Simulation summary

When tetragonal Fe₂RbAs₂ [I4/mmm] is calculated with DFT-PBEsol, the lattice parameter a is 3.694 Å and the lattice constant c is 14.52 Å. In experiments on it, a = 3.872, c = 14.46 Å (tetragonal ThCr2Si2 type, single crystal, 300 K, four-circle X-ray diffraction). We ran DFT-PBEsol on CdTi2SnO6 [R3] and found that its lattice parameter a is 5.270 Å and its lattice constant c is 15.39 Å. We ran DFT-r2SCAN on tetragonal gallium(III) antimonide [I-4m2] and found that its lattice parameter a is 5.465 Å, its lattice constant c is 3.135 Å, its theoretical density is 6.792 g/cm^3, its mean nearest-neighbor separation is 2.843 Å and its separation of the closest pair of atoms is 2.843 Å. Measurements on GaSb (F-43m) find a density of 5.6137 g/cm³ (single crystal, 298 K). When a sheet of Ti2Te2P is calculated with DFT-r2SCAN, the lattice parameter a is 3.649 Å and the vertical height h between the lowest and highest atoms is 6.276 Å.